First-principles data

We ran HSEsol on ordered In0.5Al0.5Se (No. 140) and found that its volume is 24.8 Å³/atom.
We ran DFT (r2SCAN) on ZnCu2SiTe3S (No. 8) and found that its volume is 24.2 Å³/atom.
When BaPd4Bi2 (I4/mcm) is calculated with DFT (r2SCAN), the volume is 22.5 Å³/atom.
We ran hybrid DFT (HSE06) on In2Zn3Se6 (No. 146) and found that its volume is 26.1 Å³/atom.
We ran DFT (r2SCAN) on In2Ir3Zr2 (No. 160) and found that its volume is 18.9 Å³/atom.
We ran DFT (PBEsol) on Sc5As4Te (P63/mmc) and found that its volume is 20.7 Å³/atom.
When In3AsSe3 (No. 8) is calculated with r2SCAN+rVV10, the volume is 29.2 Å³/atom.
When laitakarite (Bi4Se3) (R-3m) is calculated with rev-vdW-DF2, the volume is 30.7 Å³/atom. Experimentally, it has a volume of 30.08 Å³/atom (diffraction).